Simulation summary

Compound, Symmetry, Case, Theory, Remark, Result, expt.
TaS2, -, "sheet, two layers, turned 180°, S over S", PBE, -, N(E) within ~0.2 eV of EF 0.486 states/eV per atom, -
indium monotelluride, -, "nanosheet, bilayer, one layer rotated by 180°, Te directly above Te", PBE+D3(BJ), -, lattice parameter a 4.291 Å; mean distance to the closest neighbouring atom 2.815 Å; height difference Δz between the highest and lowest atoms 15.23 Å; centre-to-centre interlayer spacing 9.634 Å, -
orthorhombic InAlCa, No. 74, (1+1) SL, WC, -, N(E) within ~0.4 eV of EF 0.489 states/eV per atom, -
rhombohedral ordered LiTa0.5Nb0.5O3, No. 146, (1+1) SL, GLLB-SC, doubtful, electron effective mass m* 1.73 m_e, -
tetragonal SnTaSrBaO6, No. 123, (2+2) SL, MACE-MPA-0 (machine-learned potential), -, elastic stiffness constant C44 59.23 GPa; polycrystalline Poisson's ratio ν (Hill average) 0.213; longitudinal acoustic velocity (polycrystalline average) 5.127 km s⁻¹; polycrystalline transverse sound velocity 3.096 km s⁻¹; Debye temperature ΘD from the average sound velocity 417.5 K, -
monoclinic ordered Mg0.25Cd0.25Zn0.5O, No. 6, (1+1) SL, PBEsol, -, electron effective mass m* 0.16 m_e, -
BiSnSbS4, -, "nanosheet, bilayer, one layer rotated by 180°, S directly above S", rev-vdW-DF2, -, lattice parameter a 3.992 Å; mean distance to the closest neighbouring atom 2.783 Å; height difference Δz between the highest and lowest atoms 23.65 Å; centre-to-centre interlayer spacing 13.62 Å, -
Bi2Te2S, -, nanosheet, r2SCAN+D3(BJ), -, heat of formation -0.30 eV per atom, -
orthorhombic SnTiO4, No. 65, (1+1) SL, GW (G0W0 from LDA), -, computed VBM–CBM gap 3.37 eV, -
orthorhombic Al4V2ScHfSb4, No. 21, (1+1) SL, PBEsol, -, average nearest-neighbor distance around Hf (CN = 10) 2.923 Å, -
rutile germania, -, -, PBEsol, -, average volume per atom 9.4 Å^3/atom, volume = 9.23 Å³/atom (diffraction)
monoclinic ordered ZrTa0.5Nb0.5CN, No. 7, (2+2) SL, r²SCAN, doubtful: it includes the strain energy of another functional's geometry, heat of formation -1.25 eV per atom, -
monoclinic CoMnP4, No. 10, -, LDA (VWN), -, N(E) within ~0.4 eV of EF 0.432 states/eV per atom; largest local spin magnetic moment μ_spin 0.000 Bohr magnetons, -
tetragonal ordered In0.5Ga0.5Sb, No. 115, (3+3) SL, PBE, doubtful, Debye temperature ΘD from the average sound velocity 186.6 K, -
trigonal NbTiHfN3, No. 156, -, PBE, doubtful: it includes the strain energy of another functional's geometry, heat of formation -1.44 eV per atom, -
germanium carbide, -, nanosheet, LDA, -, electron affinity (EA) 2.82 eV, -